Simulation summary

Compound, Symmetry, System, Functional, Remark, Result, expt.
Au3VSe3S, R3m, -, PBE, without LO-TO splitting, highest-frequency Γ mode without LO–TO splitting 356 cm^-1, -
W4Se3Te5, P3m1, -, PBE, -, calculated E_gap 0.65 eV, -
WReSe4, P-6m2, -, MS2, -, density of states N(E) averaged over approximately E_F ± 0.2 eV 0.566 states/eV per atom; near-E_F spin polarization 3.17 %; maximum spin magnetic moment on a single atom 0.103 μ_B, -
AuO2F6, P-1, -2% uniaxial strain along [100], rev-vdW-DF2, -, strain energy per atom 0.585 meV/atom; uniaxial tensile stress (negative in compression) -0.492 GPa, -
dinickel silicide, P-62m, at 5 GPa, r2SCAN, -, volume per atom 10.5 A^3/atom, Ni2Si (P63/mmc) at ambient pressure: volume 10.22 Å³/atom (diffraction)
GeSi15, Amm2, -, r2SCAN, -, volume per atom 20.3 A^3/atom, -
LaAl3C3, P63/mmc, at 9 GPa, PBEsol, -, volume change -5.342 %, -
CrVSe2Te2, P-6m2, "(0001) biaxial strain, ε = -1.5%", rev-vdW-DF2, -, cell length a 3.311 Å; c-axis length 13.45 Å; theoretical density 6.712 g/cc; average distance from each atom to its closest neighbor 2.562 Å; minimum first-shell coordination distance d_min of Se 2.454 Å; maximum distance from Se to its first-shell neighbors 2.454 Å, -
CaSrTi2O6, Fm-3m, -, MACE-MPA-0 (machine-learned potential), without LO-TO splitting, highest-frequency Γ mode without LO–TO splitting 840 cm^-1, -
Ba2SrPbO, P4/mmm, "(001) biaxial strain, ε = +1.2%", PBE, without LO-TO splitting, highest-frequency Γ mode without LO–TO splitting 178 cm^-1, -
Ga2AlB3N6, P-6, -, HSEsol, -, calculated smallest valence-to-conduction band gap at the same k-point 3.791 eV, -
Ta3NbC4, C2/m, +0.8% [010] uniaxial strain, WC, -, density of states N(E) averaged over approximately E_F ± 0.2 eV 0.341 states/eV per atom, -
ThAu2, P6/mmm, -, LDA, without LO-TO splitting, highest-frequency Γ mode without LO–TO splitting 150 cm^-1, -
Tb2CoGe3, P6/mmm, -, PBE, -, cell length a 8.262 Å; c-axis length 4.035 Å, -
AlB2-type MgB2, P6/mmm, +1.5% uniaxial strain along [1-100], PBE, -, cell length a 3.109 Å; c-axis length 3.510 Å; theoretical density 2.619 g/cc; average distance from each atom to its closest neighbor 2.023 Å; minimum first-shell coordination distance d_min of Mg 2.497 Å; maximum distance from Mg to its first-shell neighbors 2.521 Å, "unstrained MgB2 (P6/mmm): a = 3.083, c = 3.524 Å (295 K, powder XRD); unstrained MgB2 (hexagonal, P6/mmm): density 2.57 g/cm³ (298 K)"
Bi2RuFeO6, R3, -, MACE-MPA-0 (machine-learned potential), without LO-TO splitting, highest-frequency Γ mode without LO–TO splitting 394 cm^-1, -
CaGa2, P63/mmc, at 2 GPa, PBE, -, calculated E_gap 0.00 eV, -
GaB4N5, R3m, -, optB88-vdW, -, volume per atom 7.1 A^3/atom, -
Sn3SSe5, -, atomically thin sheet, GLLB-SC, -, directional harmonic mean hole mass ⟨1/m_h*⟩⁻¹ 0.429 m_e, -
TiSi2C3, P3m1, +1% [0001] uniaxial strain, PBE, -, calculated E_gap 0.85 eV, -
Fe6Ga2C, P4/mmm, -2.4% biaxial strain in the (100) plane, PET-OMat-S (machine-learned potential), -, volume per atom 10.9 A^3/atom, -
Mg3InAlO6, R3m, at 10 GPa, r2SCAN, -, calculated E_gap 1.93 eV, -
MgZnGa4O8, F-43m, -, PBEsol, -, calculated E_gap 2.80 eV, "Zn0.5Mg0.5Ga2O4 (alloy, spinel, Fd-3m): band gap 4.75 eV (single crystal)"
SnGeO4, Cmmm, -, r2SCAN, -, G_Hill 118.9 GPa; Young's modulus E in the Hill approximation 304.3 GPa; ν_H 0.280; aggregate compressional wave velocity V_P 7.680 km/s; polycrystalline shear wave velocity 4.246 km/s, -